| compound | space group | case | functional | remark | result | observed |
|---|---|---|---|---|---|---|
| RbBiGeS4 | No. 14 | - | r2SCAN+rVV10, corrected for spin-orbit coupling | - | calculated band gap 1.74 eV | RbBiGeS4 (monoclinic): band gap 2.23 eV |
| Cr5B3 | No. 140 | - | r2SCAN-L | - | net magnetic moment 0.00 μB/atom | - |
| KBiSe2 | No. 166 | on the r2SCAN+rVV10 structure | DD-r2SCANH with spin-orbit coupling | - | calculated band gap 1.41 eV | optical gap 1.09 eV (at room temperature, by diffuse reflectance, on a powder) |
| hexagonal close-packed zinc | - | - | vdW-DF2 | it relaxed far from the starting structure | longitudinal speed of sound 2.86 km/s; transverse speed of sound 1.56 km/s; Debye temperature 163 K | longitudinal speed of sound 4210 m/s, or 4.21 km/s (rolled), transverse speed of sound 2.44 km/s (298 K), Debye temperature 310 K (hexagonal) |
| zinc diarsenide (ZnAs2) | No. 14 | - | r2SCANh | - | formation energy -0.24 eV/atom | formation enthalpy -7.6 kcal/mol (298 K) |
| thallium selenoiodide (Tl6SeI4) | No. 128 | on the r2SCAN+rVV10 structure | CAM-B3LYP | - | calculated band gap 4.24 eV | band gap 1.86 eV |
| defect chalcopyrite HgIn2Te4 | - | - | r2SCANh | - | formation energy -0.45 eV/atom | - |
| TlAsSe2 | No. 14 | - | rev-vdW-DF2 | - | formation energy -0.23 eV/atom | - |
| europium oxysulfate (Eu2O2(SO4)) | No. 15 | - | vdW-DF2 | - | lattice constant a 14.143 Å; lattice constant b 4.297 Å; lattice constant c 8.367 Å; cell angle β 107.63 degrees | - |
| ZrSnS3 | No. 62 | - | PBEsol | - | lattice constant a 9.196 Å; lattice constant b 3.692 Å; lattice constant c 13.614 Å | a = 9.188, b = 3.717, c = 13.839 Å (diffraction, on the paper's own axes) |
| molybdenum (Mo) | - | - | HSEsol | - | net magnetic moment 0.00 μB/atom | - |
| perovskite potassium zinc fluoride | - | - | r2SCANh | - | elastic constant C33 148 GPa; elastic constant C44 37.8 GPa; elastic constant C66 37.8 GPa | C44 38.1 GPa |